Computed values

At the DFT (PBEsol) level, FeS [#166] shows an atomic volume of 13.1 Å³/atom. As measured, FeS (P-62c) has a volume of 15.10 Å³/atom (diffraction).
According to MACE-MPA-0 (machine-learned potential), Sn2BiNbO6 [#123] (remark: without LO-TO splitting) has a maximum zone-center phonon frequency (no LO-TO splitting) of 725 cm^-1.
According to DFT (PBE), ErAs [#225] has an atomic volume of 24.8 Å³/atom. In experiments on it, the volume is 23.54 Å³/atom (diffraction).
According to HSEsol, Pb3ZrTi2O9 [Cmm2] has a calculated energy band gap of 3.48 eV.
According to r2SCAN+D3(BJ), Al2NP [#156] has a heat of formation of -0.65 eV atom⁻¹.
At the SevenNet-l3i5 (machine-learned potential) level, SnGeSeTe [#38] (biaxial ε∥ = -2.25%, (001) plane) shows an atomic volume of 27.5 Å³/atom.
According to LAK, KHSO4 [#14] has a calculated energy band gap of 6.03 eV.
At the DFT (r2SCAN) level, MgZn2O3 [#25] shows a calculated energy band gap of 1.85 eV. As measured, MgZn2O3 (alloy, P63mc) has a band gap of 3.99 eV (film, optical transmission).
According to DFT (PBEsol), WMoP2Br2 [P-6m2] (on the lattice of WMoP2Cl2) has an average DOS within approximately ±0.2 eV of the Fermi level of 0.763 states/eV per atom.
According to DFT (LDA), Sc6GaN7 [#166] has a heat of formation of -2.11 eV atom⁻¹.
According to SCAN, NiAs-type CrTe [P63/mmc] (+2% uniaxial strain along [11-20]) has an average DOS within approximately ±0.2 eV of the Fermi level of 0.343 states/eV per atom, a Fermi velocity averaged over the Fermi surface of 4.580 10⁵ m/s, a degree of spin polarisation around EF of 99.99 % and a largest on-site spin moment of 3.992 μB. As measured, unstrained CrTe (NiAs type, P63/mmc) has an ordered moment of 2.45 μB (for Cr).
At the DFT (PBE) level, HfSnO4 [#65] (-1% uniaxial strain parallel to [010]) shows an atomic volume of 12.6 Å³/atom.